Simulation summary

[DFT (PBEsol)] MnFeW2Si4 in Pmc2_1, (2,2) superlattice: net magnetic moment = 0.23 μB per atom
[revPBE+D3] SnSSe, sheet, bilayer, 180° twist, Se on top of Sn (remark: doubtful): ionization potential = 6.57 eV
[PET-OMat-S (machine-learned potential)] C15 SrPt2: formation energy = -0.87 eV per atom
[DFT (PBEsol)] ScGaO3 in R3c: formation energy = -2.76 eV per atom
[r²SCAN+D3(BJ)] HfSTe in C2/m: density of states within about 0.4 eV of the Fermi level = 0.130 states/eV per atom
[DFT (PBE)] BaAl2PbSi in P3m1: density = 5.049 g/cm³, mean distance to the nearest neighbour = 2.771 Å, lattice constant a = 4.456 Å, lattice constant c = 8.157 Å, mean distance from Ba to its 9 nearest neighbours = 3.556 Å
[DFT (LDA)] InGaP2 in Pmc2_1, (1,1) superlattice: hole mass (harmonic mean over directions) = 0.197 m_e
[DFT (r2SCAN)] InSe, sheet, bilayer, 180° twist, Se on top of In: calculated band gap = 1.47 eV
[SevenNet-0 (machine-learned potential)] Sc2AlGaN4 in P2/m, (2,2) superlattice: shear modulus (Hill average) = 122.6 GPa, Young's modulus (Hill average) = 312.2 GPa
[DFT (r2SCAN)] Cr2S2Se, sheet, bilayer, 180° twist, S on top of Cr: density of states within about 0.2 eV of the Fermi level = 0.474 states/eV per atom, spin polarisation near the Fermi level = 92.97 %, largest spin moment on one atom = 2.877 μB
[PBE+D3(BJ)] GaTe, sheet, bilayer, 0° twist, Te atop Te: ionization potential = 5.05 eV
[WC] Sc2In2AlGaN6 in Pmm2, (2,2) superlattice (remark: doubtful: it includes the strain energy of another functional's geometry): formation energy = -0.99 eV per atom
[PET-OMat-S (machine-learned potential)] CdHgZn2Se4 in P3m1, (1,1) superlattice: shear modulus (Hill average) = 19.57 GPa, Young's modulus (Hill average) = 51.71 GPa, highest zone-centre vibration of the computed cell = 218.0 cm⁻¹
[r²SCAN+SOC] TiTaMo2 in C2/m: density of states within about 0.4 eV of the Fermi level = 0.997 states/eV per atom
[DFT (PBE)] Ag2GaAlO4 in P-3m1: volume = 11.9 Å³ per atom
[hybrid DFT (HSE06)] SnS2, sheet, two layers, parallel, S over S: electron affinity = 5.00 eV
[optB88-vdW] Hf2SO in P-6m2: volume = 14.6 Å³ per atom
[DFT (PBEsol)] LiScSeS in P-6m2, 1 + 1 superlattice: hole mass (harmonic mean over directions) = 0.640 m_e
[rev-vdW-DF2] Sn2Ge2SeSTe2 in Pm, 2 + 2 superlattice: mean electron effective mass = 0.32 electron masses
[PBE+D3] SbBiSeTe2, sheet, two layers, turned 180°, Te over Te: ionization potential = 5.14 eV
[hybrid DFT (HSE06)] MoSSe, sheet, two stacked monolayers, same orientation, selenium over hollow sites: calculated band gap = 1.38 eV
[optB88-vdW] WS2, sheet, bilayer, 180° twist, S on top of W: binding energy of the two layers = 0.432 J/m²
[DFT (PBE)] Nb2CN in Pmm2: lattice constant a = 2.868 Å, lattice constant b = 3.014 Å, lattice constant c = 5.203 Å, density = 7.819 g/cm³, mean distance to the nearest neighbour = 2.244 Å, mean distance from Nb to its 6 nearest neighbours = 2.253 Å
[MACE-MPA-0 (machine-learned potential)] HfSnGeSiO8 in P2, 2 + 2 superlattice: shear modulus (Hill average) = 69.90 GPa, Young's modulus (Hill average) = 188.1 GPa, Poisson's ratio (Hill average) = 0.345, longitudinal speed of sound in a polycrystal = 6.474 km/s, transverse speed of sound in a polycrystal = 3.146 km/s, elastic Debye temperature = 483.7 K
[PBE+D3(BJ)] Zn2PBr, sheet (remark: doubtful): ionization potential = 4.28 eV
[WC] NiPdGeSi in Pm, (1,1) superlattice: volume = 14.1 Å³ per atom
[PET-OMat-S (machine-learned potential)] Zn2SSe in P-4m2: volume = 21.9 Å³ per atom
[WC] MgZnPI in Pc, (2,2) superlattice (remark: doubtful): hole mass (harmonic mean over directions) = 0.317 m_e
[r²SCAN+rVV10] LaPtSi in I4_1md: density of states within about 0.4 eV of the Fermi level = 0.613 states/eV per atom
[DFT (PBE)] NbWSeSTe2 in P3m1, 1 + 1 superlattice: calculated band gap = 0.00 eV
[DFT (PBEsol)] MgCdTe2 in P-4m2: density = 4.815 g/cm³, mean distance to the nearest neighbour = 2.793 Å, lattice constant a = 4.583 Å, lattice constant c = 6.437 Å, mean distance from Mg to its 4 nearest neighbours = 2.786 Å
[DFT (PBE)] NaCl-type SrSe: calculated band gap = 2.23 eV [lab value: band gap = 3.81 eV (single crystal, optical spectra)]